DFT results

At the r2SCAN level, the (010) surface of CaMg15Cd8Te8Se16 (P1) shows a surface energy of 0.34 J/m^2.

According to r2SCAN+rVV10, a (001)-oriented Na₂Se₂O₇ surface (P1̄, No. 2) has a surface energy of 0.35 J/m^2.

According to r2SCAN+rVV10, InSc₃O₆ (R3̄, No. 148) has a bulk modulus B of 181 GPa.

At the HSE06 level, Sn₂HgMgP₄ (I4̄, No. 82) shows a calculated minimum vertical gap between the valence and conduction bands of 1.36 eV and a calculated Eg (with SOC) of 1.33 eV.

According to r2SCAN, Ba2YCoO5 (P21/c) has a G-modulus of 39 GPa and a modulus of elasticity in tension of 103 GPa.

At the r2SCAN level, CuC₃₂N₈F₁₆ (P1̄, No. 2) shows a bulk modulus B of 7 GPa.

According to r2SCAN, GaSr₃O (Pm3̄m, No. 221) has an average volume per atom of 26.9 Å^3/atom.

Experiment gives Cr3C2 (Pnma) a shear modulus of 182 GPa (polycrystal, ultrasonic interferometry) and a Young's modulus of 400 GPa. At the r2SCAN level, Cr₃C₂ (Cmcm, No. 63) (spin-restricted) shows a G-modulus of 155 GPa and a modulus of elasticity in tension of 401 GPa.

At the HSE06 level, Nb₄Ti₃Ba₈O₂₄ (P3̄m1, No. 164) shows an average volume per atom of 13.6 Å^3/atom.

According to r2SCAN, a (102̄)-oriented Nd₄Ba₃O₉ surface (Cc, No. 9) has a surface energy of 0.90 J/m^2.

According to LDA, MgTa2N3 (P63/mcm) has a density of 11.98 g cm⁻³, an energy relative to competing phases of -100 meV/atom and a N(EF) of 0.01 per eV per atom.

At the r2SCAN level, Ni₅Co₅Fe₂ (Pmm2, No. 25) shows a bulk modulus B of 211 GPa.

At the HSE06 level, HgBe₁₅Ge₁₆P₃₂ (P4̄, No. 81) shows an average volume per atom of 17.7 Å^3/atom.

According to r2SCAN, a (131)-oriented Ga₃ZnTi₂ surface (Cmmm, No. 65) has a molecular H₂O adsorption energy (DFT, r2SCAN) of -0.76 eV.

At the r2SCAN level, HfIrCu (Cmcm) shows a formation energy of -0.68 eV per atom.

At the the RPA on formation and cohesion (on r2SCAN's orbitals) level, BeAu₂ (I4/mmm, No. 139) shows a ΔEf^RPA of -0.10 eV per atom and an E_coh (RPA) of 3.36 eV per atom.

According to r2SCAN, ZnLaGe (P6₃/mmc, No. 194) has a net magnetization of 0.00 μ_B/atom.

According to r2SCAN+rVV10, a (001)-oriented In₁₅BSb₁₆ surface (Cm, No. 8) has a surface energy of 0.48 J/m^2.

At the r2SCAN level, Na₂B₂Se₇ (C2/c, No. 15) shows a density of 3.90 g cm⁻³, an energy relative to competing phases of -13 meV/atom and a crystal binding energy relative to isolated atoms of 3.44 eV per atom.

According to r2SCAN+rVV10, the V_Te⁰ defect in SnIn₂Te (Cmcm, No. 63) (Te-rich conditions) has an E_form of 1.28 eV.

According to G0W0@r2SCAN, before the exciton, BiLaCaSrO₆ (Pc, No. 7) has a calculated G₀W₀ quasiparticle gap (excitonic effects neglected) of 4.61 eV.

According to r2SCANh, Ta₂₄InY₇N₄₈ (Cm, No. 8) has an average volume per atom of 11.3 Å^3/atom.

According to band alignment in G0W0 (on r2SCAN's bands), a (101̄4)-oriented SmTlS₂ surface (R3̄m, No. 166) (against: water) (remark: 4f levels left out) has an ionization energy (G0W0) of 5.13 eV, an electron affinity from one-shot GW of 2.39 eV, an E_CBM − E(H⁺/H₂) at pH 7 (G0W0, vacuum energy scale) of 1.64 eV, a G0W0 driving force for oxygen evolution at pH 7 of -0.12 eV and a lesser of the hydrogen and oxygen evolution margins in neutral water from single-shot GW of -0.12 eV.

At the r2SCAN level, Ni4GeSi3 (P21/m) (remark: 21% if the elements aren't told apart) shows a fraction of the Wulff shape covered by the predominant {hkl} family of 15 %.